Simulation summary

Crystal	Space group	Case	experiment	Theory	Cell volume per atom [Å³/atom]
BaAl<sub>2</sub>S<sub>4</sub> (barium thioaluminate)	P4/nbm, No. 125	-	-	r2SCAN meta-GGA	26
CoSr<sub>2</sub>BaO<sub>5</sub>	I4/mcm, No. 140	-	-	r2SCAN meta-GGA	15
Ni<sub>2</sub>CoGe<sub>3</sub>	P6<sub>3</sub>/mmc, No. 194	-	-	r2SCAN meta-GGA	14
Rb2NaTlF6	Fm-3m	-	-	PBE0	17
NiLa<sub>2</sub>Ge<sub>3</sub>	Fmmm, No. 69	-	-	r2SCAN meta-GGA	22
BaH<sub>2</sub>B<sub>2</sub>O<sub>5</sub>	P1, No. 1	-	BaH2B2O5 (P2/c): volume 9.91 Å³/atom (293 K, diffraction)	r2SCAN meta-GGA	11
CaAl12O19	P63/mmc	-	-	HSE06 hybrid DFT	9
RuCuSr<sub>2</sub>O<sub>6</sub>	Cm, No. 8	-	-	r2SCAN meta-GGA	12
Co<sub>5</sub>V<sub>2</sub>Si<sub>3</sub>	I4/m, No. 87	-	-	r2SCAN meta-GGA	11
Cr2F5	Fmmm	-	Cr2F5 (C2/c): volume 12.85 Å³/atom (diffraction)	r²SCAN+U	15
Fe2CoPd	R-3m	-	-	r2SCAN meta-GGA	13
rhombohedral Co<sub>7</sub>Gd<sub>2</sub>	-	-	volume 14.70 Å³/atom (diffraction)	r2SCAN meta-GGA	15
Ca2ScTe3	P63/mcm	-	-	DFT (PBE)	30
LaCu2O4	I41/a	-	-	DFT (PBE)	12
Zr<sub>2</sub>CaN<sub>2</sub>	R-3m, No. 166	-	-	r2SCAN meta-GGA	16
YC<sub>7</sub>I<sub>2</sub>	C2/m, No. 12	-	-	r2SCAN meta-GGA	18
NaCaVF5	C2/m	-	-	r²SCAN+U	14
MnRbO<sub>2</sub>	C2/c, No. 15	-	-	r²SCAN+U	22
AlBeLi<sub>2</sub>NaS<sub>4</sub>	P2<sub>1</sub>, No. 4	NM calculation	-	r²SCANh	19
CsGeBr<sub>2</sub>Cl	P3m1, No. 156	-	-	r²SCAN+rVV10	34
Mn<sub>3</sub>Co<sub>4</sub>LaO<sub>12</sub>	Im-3, No. 204	-	-	DFT (PBE)	10
Nb<sub>2</sub>CCl<sub>2</sub>	R-3m, No. 166	-	-	r²SCAN+rVV10	16
(SF<sub>3</sub>)(BF<sub>4</sub>) (trifluorosulfonium tetrafluoroborate)	R3m, No. 160	-	(SF3)(BF4) (Pnma): volume 13.77 Å³/atom (diffraction)	PBE+D3	15
AlMn<sub>5</sub>Ge<sub>2</sub>B	Cmcm, No. 63	-	-	r2SCAN meta-GGA	13
tetragonal Ruddlesden-Popper Hf<sub>2</sub>Sr<sub>3</sub>O<sub>7</sub>	-	-	-	r²SCAN0	15
TiOF<sub>2</sub> (titanium oxydifluoride)	P4mm, No. 99	-	-	r²SCAN+rVV10	14
Sn<sub>2</sub>Ti<sub>5</sub>S<sub>12</sub>	P2/m, No. 10	NM calculation	-	r²SCAN+rVV10	21
FeLi<sub>2</sub>I<sub>4</sub>	P-42m, No. 111	-	-	r²SCAN+rVV10	34
MnReZr	Imma, No. 74	-	-	DFT (PBE)	16
RbCaBr3	Pnma	-	-	r2SCAN meta-GGA	35
alpha-iron(III) oxide	-	-	volume 10.06 Å³/atom (diffraction)	r²SCANh	10
CuNi<sub>3</sub>As<sub>2</sub>Se<sub>2</sub>	P-3m1, No. 164	-	-	r2SCAN meta-GGA	15